First-principles data

According to DFT (PBEsol), ScNiP [F-43m] has a shear modulus (Hill average) of 76.92 GPa, a Young's modulus (Hill average) of 195.6 GPa, an elastic constant C11 of 241.4 GPa, an elastic constant C12 of 93.12 GPa and an elastic constant C44 of 78.84 GPa.

According to DFT-LDA, GaB2N2P [P3m1] (at 5 GPa) has a change in volume of -2.252 %.

According to DFT (r2SCAN), GeHf4O16SiSn2 [P-4m2] (uniaxial strain ε = -0.8% along [110]) has a volume of 12.0 Å³/atom.

According to DFT (PBEsol), Nb2CN [P-3m1] (P-3m1 order with 8% unlike pairs) has a formation energy of -0.95 eV/atom.

According to WC, a sheet of InSbSe2Te (remark: doubtful) has an electron affinity of 5.09 eV.

According to SevenNet-l3i5 (machine-learned potential), PbSi [F-43m] has a volume of 32.0 Å³/atom.

At the HSE06@PBE level, BaO6PbZr2 [Amm2] ((100) biaxial strain, ε = -3%) shows a theoretical smallest direct gap of 4.845 eV.

At the DFT-LDA level, Ag [Fm-3m] (remark: doubtful) shows a density of states within about 0.2 eV of the Fermi level of 0.264 states/eV per atom.

At the DFT (PBE) level, Mn4SiP8 [I41/a] shows a largest spin moment on one atom of 1.200 μB.

According to DFT (PBEsol), a sheet of Cl5Sn has a density of states within about 0.2 eV of the Fermi level of 0.752 states/eV per atom.

At the DFT-LDA level, Bi4CaRe2Sr [P4mm] (at the lattice parameters of SrCaMn2Bi4) (remark: doubtful) shows a density of states within about 0.2 eV of the Fermi level of 0.777 states/eV per atom.

At the PET-MAD-S 1.6+D3(BJ) (machine-learned potential) level, S3SeSn2 [P3m1] ((0001) biaxial strain, ε = -3.6%) shows a volume of 22.7 Å³/atom.

According to PET-OMat-S (machine-learned potential), Hg3STe2 [P3m1] has a lowest optical phonon at the zone centre (negative if imaginary) of 18.55 cm⁻¹.

At the vdW-DF level, a sheet of VS2 (vanadium(IV) sulfide) (remark: doubtful) shows a density of states within about 0.2 eV of the Fermi level of 0.448 states/eV per atom, a mean in-plane Young's modulus of the sheet of 56.10 N/m and a largest spin moment on one atom of 1.037 μB.

According to LAK, Sn3As4 [Fd-3m] (remark: doubtful: it includes the strain energy of another functional's geometry) has an energy relative to the P63/m structure of -6.54 meV/atom.

According to rigid-ion Morse (force field), GeO6SnZn2 [C2/m] has a volume of 11.5 Å³/atom.

At the PET-OMat-S (machine-learned potential) level, Ni6CSi2 [P-62m] shows a shear modulus (Hill average) of 83.23 GPa, a Young's modulus (Hill average) of 221.5 GPa, an elastic constant C11 of 309.3 GPa, an elastic constant C12 of 154.2 GPa, an elastic constant C13 of 191.7 GPa and an elastic constant C33 of 267.5 GPa.

At the rigid-ion Morse (force field) level, Al3O6Sc [Cm] ((100) biaxial strain, ε = +0.5%) shows an energy relative to the unstrained cell of 0.112 meV/atom and a mean in-plane stress, positive in tension of 0.358 GPa.

At the DFT (PBE) level, CNTi2 [Pmm2] (uniaxial strain ε = -0.8% along [010]) shows a theoretical band gap of 0.00 eV.

According to DFT (PBE), Cu3Ni3Sn2 [Pm] (3 GPa) has a volume of 13.4 Å³/atom.

At the DFT (PBE) level, B6C2Mn6Nb7 [P6/m] shows a largest spin moment on one atom of 0.000 μB.

At the DFT-LDA level, AgCoCu2 [P4/mmm] (5 GPa) shows a density of states within about 0.2 eV of the Fermi level of 0.872 states/eV per atom, a spin polarisation near the Fermi level of -68.78 % and a largest spin moment on one atom of 1.367 μB.

Experimentally, BaSe (Fm-3m) has a = 6.6 Å and a density of 5.02 g/cm³ (B1). At the DFT (r2SCAN) level, rock-salt BaSe [Fm-3m] shows a lattice constant a of 6.672 Å, a density of 4.836 g/cm³, a mean distance to the nearest neighbour of 3.336 Å, a shortest distance from Ba to its first shell of neighbours of 3.336 Å and a longest distance from Ba to its first shell of neighbours of 3.336 Å.

According to DFT (PBE), GeSi2Sn [P3m1] ((0001) biaxial strain, ε = +1.5%) (remark: without LO-TO splitting) has a highest zone-center phonon frequency of 360 cm-1.